[r2SCAN meta-GGA] tetragonal Hf4CN3 (P4/mmm): basal-plane resistivity due to electron-phonon scattering at room temperature = 16.00 micro-ohm cm, phonon-induced electrical resistivity in the c direction at room temperature = 18.27 micro-ohm cm, EPC constant λ = 0.724, electronic mean free path ℓ at room temperature = 5.525 nm
[DFT (PBEsol)] hexagonal ordered Ti0.75Zr0.25 (P-6m2) (remark: doubtful): basal-plane resistivity due to electron-phonon scattering at room temperature = 74.25 micro-ohm cm, phonon-induced electrical resistivity in the c direction at room temperature = 146.6 micro-ohm cm, EPC constant λ = 0.746, electronic mean free path ℓ at room temperature = 2.023 nm
[r2SCAN meta-GGA] tetragonal RuCoNiAl3 (P4mm), -2% biaxial strain in the (001) plane: basal-plane resistivity due to electron-phonon scattering at room temperature = 8.501 micro-ohm cm, phonon-induced electrical resistivity in the c direction at room temperature = 9.583 micro-ohm cm, EPC constant λ = 0.150, electronic mean free path ℓ at room temperature = 24.50 nm
[r2SCAN meta-GGA] tetragonal TaNb2Si2 (P4/mbm): basal-plane resistivity due to electron-phonon scattering at room temperature = 38.05 micro-ohm cm, phonon-induced electrical resistivity in the c direction at room temperature = 76.08 micro-ohm cm, EPC constant λ = 0.708, electronic mean free path ℓ at room temperature = 3.243 nm
[r2SCAN meta-GGA] tetragonal PtCu2In (P4/mmm): basal-plane resistivity due to electron-phonon scattering at room temperature = 7.731 micro-ohm cm, phonon-induced electrical resistivity in the c direction at room temperature = 13.27 micro-ohm cm, EPC constant λ = 0.354, electronic mean free path ℓ at room temperature = 11.54 nm
[r2SCAN meta-GGA] hexagonal ZrCuSn (P-6m2) (remark: doubtful): basal-plane resistivity due to electron-phonon scattering at room temperature = 151.7 micro-ohm cm, phonon-induced electrical resistivity in the c direction at room temperature = 105.7 micro-ohm cm, EPC constant λ = 0.497, electronic mean free path ℓ at room temperature = 4.773 nm
[r2SCAN meta-GGA] MgLaPd2Ge (I-4m2): basal-plane resistivity due to electron-phonon scattering at room temperature = 53.03 micro-ohm cm, phonon-induced electrical resistivity in the c direction at room temperature = 127.9 micro-ohm cm, EPC constant λ = 0.994, electronic mean free path ℓ at room temperature = 2.310 nm
[r2SCAN meta-GGA] hexagonal TiNbSiC (P-6m2), on the lattice of TiNbGaC: basal-plane resistivity due to electron-phonon scattering at room temperature = 25.25 micro-ohm cm, phonon-induced electrical resistivity in the c direction at room temperature = 58.86 micro-ohm cm, EPC constant λ = 0.570, electronic mean free path ℓ at room temperature = 4.559 nm
[r2SCAN meta-GGA] hexagonal Ta2GeB (P6_3/mmc): basal-plane resistivity due to electron-phonon scattering at room temperature = 36.32 micro-ohm cm, phonon-induced electrical resistivity in the c direction at room temperature = 11.30 micro-ohm cm, EPC constant λ = 0.427, electronic mean free path ℓ at room temperature = 6.599 nm
[DFT (PBEsol)] tetragonal ScZnGa5 (P4/mmm), on the lattice of YZnGa5: basal-plane resistivity due to electron-phonon scattering at room temperature = 26.51 micro-ohm cm, phonon-induced electrical resistivity in the c direction at room temperature = 26.52 micro-ohm cm, EPC constant λ = 0.878, electronic mean free path ℓ at room temperature = 4.825 nm
[r2SCAN meta-GGA] hexagonal Hf4InGeN2 (P-6m2), on the lattice of Hf4InSnN2: basal-plane resistivity due to electron-phonon scattering at room temperature = 30.36 micro-ohm cm, phonon-induced electrical resistivity in the c direction at room temperature = 60.40 micro-ohm cm, EPC constant λ = 0.553, electronic mean free path ℓ at room temperature = 4.603 nm
[DFT (PBEsol)] Ag3Sn (P63/mmc): basal-plane resistivity due to electron-phonon scattering at room temperature = 9.811 micro-ohm cm, phonon-induced electrical resistivity in the c direction at room temperature = 8.307 micro-ohm cm, EPC constant λ = 0.311, electronic mean free path ℓ at room temperature = 14.14 nm; vs measured: Ag3Sn (Cu3Ti type (oP8), Pmmn): resistivity 12.5 μΩ cm
[r2SCAN meta-GGA] cubic Laves phase ZrCo2, +1.6% uniaxial strain along [001], other dimensions held: basal-plane resistivity due to electron-phonon scattering at room temperature = 49.87 micro-ohm cm, phonon-induced electrical resistivity in the c direction at room temperature = 48.67 micro-ohm cm, EPC constant λ = 0.587, electronic mean free path ℓ at room temperature = 1.913 nm
[r2SCAN meta-GGA] Au3Ag (P-6m2): basal-plane resistivity due to electron-phonon scattering at room temperature = 2.921 micro-ohm cm, phonon-induced electrical resistivity in the c direction at room temperature = 4.960 micro-ohm cm, EPC constant λ = 0.226, electronic mean free path ℓ at room temperature = 27.35 nm
[r2SCAN meta-GGA] tetragonal Ca2AgAl7 (P-4m2), on the lattice of La2AgAl7: basal-plane resistivity due to electron-phonon scattering at room temperature = 14.44 micro-ohm cm, phonon-induced electrical resistivity in the c direction at room temperature = 69.56 micro-ohm cm, EPC constant λ = 0.311, electronic mean free path ℓ at room temperature = 10.97 nm
[r2SCAN meta-GGA] tetragonal Ta4CoSi (I422): basal-plane resistivity due to electron-phonon scattering at room temperature = 83.37 micro-ohm cm, phonon-induced electrical resistivity in the c direction at room temperature = 70.36 micro-ohm cm, EPC constant λ = 0.667, electronic mean free path ℓ at room temperature = 1.940 nm; vs measured: Ta4CoSi (P4/mcc): electron–phonon coupling constant 0.51 (polycrystal, by McMillan's formula, inverted McMillan equation from Tc and calorimetric Debye temperature)
[r2SCAN meta-GGA] hexagonal Ta2RhAl3 (P6_3/mmc): basal-plane resistivity due to electron-phonon scattering at room temperature = 56.06 micro-ohm cm, phonon-induced electrical resistivity in the c direction at room temperature = 25.12 micro-ohm cm, EPC constant λ = 0.400, electronic mean free path ℓ at room temperature = 4.475 nm
[r2SCAN meta-GGA] Mo3TiC2Ge2 (P3m1), on the lattice of Nb3TiC2Ge2: basal-plane resistivity due to electron-phonon scattering at room temperature = 40.96 micro-ohm cm, phonon-induced electrical resistivity in the c direction at room temperature = 75.73 micro-ohm cm, EPC constant λ = 0.813, electronic mean free path ℓ at room temperature = 3.152 nm
[r2SCAN meta-GGA] tetragonal LaGeAl3 (I4mm): basal-plane resistivity due to electron-phonon scattering at room temperature = 25.92 micro-ohm cm, phonon-induced electrical resistivity in the c direction at room temperature = 17.36 micro-ohm cm, EPC constant λ = 0.415, electronic mean free path ℓ at room temperature = 8.766 nm
[r2SCAN meta-GGA] trigonal MoAlSi (P3_212), on the lattice of TaAlSi: basal-plane resistivity due to electron-phonon scattering at room temperature = 98.08 micro-ohm cm, phonon-induced electrical resistivity in the c direction at room temperature = 41.64 micro-ohm cm, EPC constant λ = 0.477, electronic mean free path ℓ at room temperature = 3.215 nm
[r2SCAN meta-GGA] tetragonal YAuCuSi2 (I-4m2): basal-plane resistivity due to electron-phonon scattering at room temperature = 12.33 micro-ohm cm, phonon-induced electrical resistivity in the c direction at room temperature = 13.57 micro-ohm cm, EPC constant λ = 0.230, electronic mean free path ℓ at room temperature = 16.14 nm
[DFT (PBEsol)] rock-salt titanium nitride, +2.4% biaxial strain in the (111) plane: basal-plane resistivity due to electron-phonon scattering at room temperature = 17.32 micro-ohm cm, phonon-induced electrical resistivity in the c direction at room temperature = 15.75 micro-ohm cm, EPC constant λ = 0.730, electronic mean free path ℓ at room temperature = 3.764 nm; vs measured: unstrained TiN (Fm-3m): resistivity 25 μΩ cm (bulk); unstrained TiN (face-centred cubic, Fm-3m): resistivity 21.7 μΩ cm
[r2SCAN meta-GGA] hexagonal RuAl4 (P-6m2): basal-plane resistivity due to electron-phonon scattering at room temperature = 6.938 micro-ohm cm, phonon-induced electrical resistivity in the c direction at room temperature = 7.880 micro-ohm cm, EPC constant λ = 0.391, electronic mean free path ℓ at room temperature = 14.45 nm
[r2SCAN meta-GGA] tetragonal MoRuAl (I4mm): basal-plane resistivity due to electron-phonon scattering at room temperature = 13.42 micro-ohm cm, phonon-induced electrical resistivity in the c direction at room temperature = 20.18 micro-ohm cm, EPC constant λ = 0.365, electronic mean free path ℓ at room temperature = 9.985 nm